DFT results

| crystal | space group | case | functional | remark | result | expt. |
|---|---|---|---|---|---|---|
| trigonal Tl<sub>2</sub>BiAsSnS<sub>6</sub> | P3, no. 143 | constrained to the K<sub>2</sub>BiAsSnS<sub>6</sub> lattice | DFT-LDA | - | electron effective mass m* 0.58 m_0 | - |
| trigonal ZnMgSSe | P3m1, no. 156 | - | DFT (PBE) | - | electron effective mass m* 0.18 m_0 | - |
| B2NP | P3m1 | - | r2SCAN meta-GGA | doubtful: it includes the strain energy of another functional's geometry | E<sub>form</sub> 0.04 eV per atom | - |
| Pb2AlNbO6 | P4/mmm | - | DFT (PBE) | - | crystal density 8.355 g/cc; mean distance to the closest neighbouring atom 2.107 angstrom; length of lattice vector a 3.984 angstrom; lattice parameter c 7.891 angstrom; ⟨d<sub>NN</sub>⟩ (Al site, 6-fold coordination) 1.978 angstrom | - |
| SrHfRu<sub>6</sub>Si<sub>4</sub> | #191 | - | SevenNet-0 (machine-learned potential) | - | lowest optical phonon frequency at Γ (imaginary shown as negative) -117.6 cm-1 | - |
| Ti7C3N4 | R3m | -1.5% biaxial strain in the (11-20) plane | DFT (PBEsol) | - | density of states N(E) averaged over approximately E<sub>F</sub> ± 0.4 eV 0.305 states/eV per atom; ΔE vs. the undeformed cell 8.288 meV/atom; mean in-plane stress σ<sub>∥</sub> (positive = tensile) -9.619 GPa | - |
| tetragonal ScSi<sub>2</sub>NbO<sub>8</sub> | I-4m2, no. 119 | -3.6% biaxial strain in (110), no Poisson relaxation | LAK | - | directionally averaged hole effective mass (harmonic mean) 2.401 m_0; ΔE vs. the undeformed cell 52.03 meV/atom; mean in-plane stress σ<sub>∥</sub> (positive = tensile) -23.20 GPa | - |
| cubic In<sub>4</sub>CdMgO<sub>8</sub> | F-43m, no. 216 | - | DFT (PBEsol) | without LO-TO splitting | highest Γ-point phonon frequency 610 cm-1 | - |
| monoclinic AlIn<sub>2</sub>Sc<sub>3</sub>N<sub>6</sub> | C2/m, no. 12 | ε<sub>biax</sub> = +3% in the (001) plane | PBE0 | - | theoretical E<sub>g</sub>^dir 3.776 eV | - |
| BeZnS2 | P3m1 | +3% biaxial strain in the (0001) plane | DFT (PBE) | - | lowest optical phonon frequency at Γ (imaginary shown as negative) 112.6 cm-1; mean high-frequency relative permittivity 5.485 | - |
| monoclinic Ge<sub>3</sub>CO<sub>8</sub> | C2, no. 5 | - | MACE-MPA-0 (machine-learned potential) | - | arithmetic mean of the Voigt and Reuss shear moduli 32.48 GPa; Young's modulus E in the Hill approximation 74.47 GPa | - |
| δ-titanium nitride | - | +1.5% biaxial strain in (001), no Poisson relaxation | GFN1-xTB (tight binding) | without LO-TO splitting | highest Γ-point phonon frequency 280 cm-1 | - |
| monoclinic ordered Al<sub>2</sub>Se<sub>1.5</sub>Te<sub>1.5</sub> | P2/m, no. 10 | - | PBE+rVV10L | - | density of states N(E) averaged over approximately E<sub>F</sub> ± 0.2 eV 0.187 states/eV per atom | - |
| trigonal NbHf<sub>5</sub>N<sub>6</sub> | P-3m1, no. 164 | - | MACE-MPA-0 (machine-learned potential) | - | lowest optical phonon frequency at Γ (imaginary shown as negative) 61.50 cm-1 | - |
| hexagonal CdS (cadmium sulphide) | P6<sub>3</sub>/mmc, no. 194 | - | DFT (PBEsol) | - | length of lattice vector a 3.814 angstrom; lattice parameter c 6.374 angstrom; crystal density 5.974 g/cc; mean distance to the closest neighbouring atom 2.718 angstrom; shortest center-to-vertex distance in the S coordination polyhedron 2.718 angstrom; d<sub>max</sub> from S to its first coordination shell 2.718 angstrom | CdS (greenockite, hexagonal, P63mc): density 4.82 g/cm³ |
| orthorhombic PbCa<sub>3</sub>F<sub>8</sub> | Cmmm, no. 65 | ε<sub>biax</sub> = -1.5% in the (001) plane | DFT (PBEsol) | - | ΔE vs. the undeformed cell 2.664 meV/atom; mean in-plane stress σ<sub>∥</sub> (positive = tensile) -2.064 GPa | - |
| ordered Cd<sub>0.5</sub>Zn<sub>0.5</sub>Br<sub>2</sub> | - | sheet | HSEsol | - | electron affinity (EA) 3.27 eV | - |
| orthorhombic Nb<sub>2</sub>O<sub>5</sub> (niobium(V) oxide) | Pbam, no. 55 | -0.5% uniaxial strain parallel to [010] | DFT (PBEsol) | - | low-frequency dielectric constant 19.1 | unstrained Nb2O5 (amorphous): static permittivity 41.4 (ac value) |
| In3GaAlP5 | Imm2 | - | DFT (PBEsol) | - | electron effective mass m* 0.10 m_0 | - |
| trigonal B<sub>2</sub>Al<sub>4</sub>AsPSb<sub>4</sub> | P3m1, no. 156 | - | DFT (PBE) | - | E<sub>form</sub> 0.03 eV per atom | - |
| orthorhombic GaMg<sub>14</sub>Ba | Amm2, no. 38 | ε<sub>biax</sub> = +0.5% in the (010) plane | PET-OMat-S (machine-learned potential) | - | ΔE vs. the undeformed cell 0.212 meV/atom; mean in-plane stress σ<sub>∥</sub> (positive = tensile) 0.277 GPa | - |
| MgHfTa2O8 | P2 | - | DFT (PBEsol) | without LO-TO splitting | highest Γ-point phonon frequency 839 cm-1 | - |
| tetragonal ordered Mg<sub>0.5</sub>Zn<sub>0.5</sub>O | P-4m2, no. 115 | ε<sub>biax</sub> = -1.6% in the (110) plane | DFT (PBE) | - | electron effective mass m* 0.27 m_0 | - |
| K3TaNb2O9 | Cmmm | -0.8% biaxial strain in the (001) plane | DFT (PBEsol) | - | volume 12.5 Å³/atom | - |
| C54-titanium disilicide | - | +1.5% uniaxial strain parallel to [010] | DFT (PBEsol) | - | length of lattice vector a 4.756 angstrom; b 8.306 angstrom; lattice parameter c 8.494 angstrom; crystal density 4.119 g/cc; mean distance to the closest neighbouring atom 2.524 angstrom; shortest center-to-vertex distance in the Si coordination polyhedron 2.517 angstrom | TiSi2 (Fddd): a = 4.8, b = 8.27, c = 8.55 Å (quoted from Rosenkranz and Frommeyer, on the paper's own axes); unstrained TiSi2 (Fddd): density 4.043 g/cm³ |
| Ta3Nb3C2N | P3 | - | r2SCAN meta-GGA | - | density of states N(E) averaged over approximately E<sub>F</sub> ± 0.2 eV 0.315 states/eV per atom | - |
| orthorhombic V<sub>2</sub>O<sub>5</sub> (vanadium(V) oxide) | Pbam, no. 55 | - | DFT (PBE) | - | crystal density 2.946 g/cc; mean distance to the closest neighbouring atom 1.703 angstrom; length of lattice vector a 5.282 angstrom; b 11.87 angstrom; lattice parameter c 3.270 angstrom; ⟨d<sub>NN</sub>⟩ (V site, 5-fold coordination) 1.847 angstrom | V2O5 (Pmmn): density 3.35 g/cm³ (298 K) |
| orthorhombic Ni<sub>3</sub>PtSi<sub>4</sub> | Cmc2<sub>1</sub>, no. 36 | under uniaxial strain of +1.6% in the [010] direction, other dimensions fixed | GFN1-xTB (tight binding) | doubtful: it relaxed to a cell whose proportions differ from the given one's by over 8% | ΔE vs. the undeformed cell 1.808 meV/atom; tension-positive uniaxial stress 2.005 GPa | - |
| tetragonal ZnCdC<sub>4</sub>N<sub>4</sub>S<sub>4</sub> | I-4, no. 82 | +2.4% uniaxial strain parallel to [001] | DFT (PBE) | - | theoretical E<sub>g</sub>^dir 3.954 eV | - |
| TaVSe5 | I4mm | at 4.5 GPa | DFT (PBEsol) | - | ΔV/V -11.26 % | - |
| tetragonal Sb<sub>2</sub>Se | I4<sub>1</sub>/amd, no. 141 | - | PET-OMAD-S (machine-learned potential) | - | volume 27.9 Å³/atom | - |
| 4H-silicon carbide | P6<sub>3</sub>mc, no. 186 | P63mc starting geometry (form 1) | HSE06@PBE | - | theoretical band gap E<sub>g</sub> 3.16 eV | band gap 3.26 eV (4H, indirect) |